First-principles data

With HSE, we obtain for Cd5Se4Te in R-3m, #166 a calculated band gap of 0.0 eV. When CdSe0.8Te0.2 (alloy, P63mc) is measured, the band gap is 1.56 eV (film, optical absorption).
With r²SCAN, we obtain for Sn7S2Se2Te3 in C2/m, #12 (same cell size and shape as Pb7S2Se2Te3) (remark: without LO-TO splitting) an ω_max(Γ) of 170 1/cm.
Calculations on InSn in P4/mmm with WC (remark: doubtful: it includes the strain energy of another functional's geometry) yield a formation energy of 0.0 eV per atom.
With r²SCAN, we obtain for TiOsTl2 in F-43m, #216 a calculated band gap of 0.0 eV.
With BLYP, we obtain for MgCaTe2 in P4/mmm, #123 a lowest zone-center optical phonon frequency (negative if imaginary) of 50.77 1/cm.
With PET-OMat-S (machine-learned potential), we obtain for RbMgAsBr6 in P312, #149 an elastic stiffness constant C11 of 28.57 GPa, an elastic stiffness constant C12 of 11.86 GPa, an elastic stiffness constant C13 of 9.88 GPa, an elastic stiffness constant C33 of 4.48 GPa, an elastic stiffness constant C44 of 4.67 GPa and a maximum zone-centre vibrational frequency of the computational cell of 252.8 1/cm.
With AM05, we obtain for RuPtO4 in Cmmm (+1.2% biaxial strain in the (001) plane) a DOS near EF (about ±0.2 eV) of 0.638 states/eV per atom, a strain-induced change in total energy of 3.192 meV/atom and a mean biaxial stress (tension positive) of 4.437 GPa.
Calculations on Hg6S5Se in C2/m with optB88-vdW (remark: doubtful: it includes the strain energy of another functional's geometry) yield a formation energy of -0.1 eV per atom.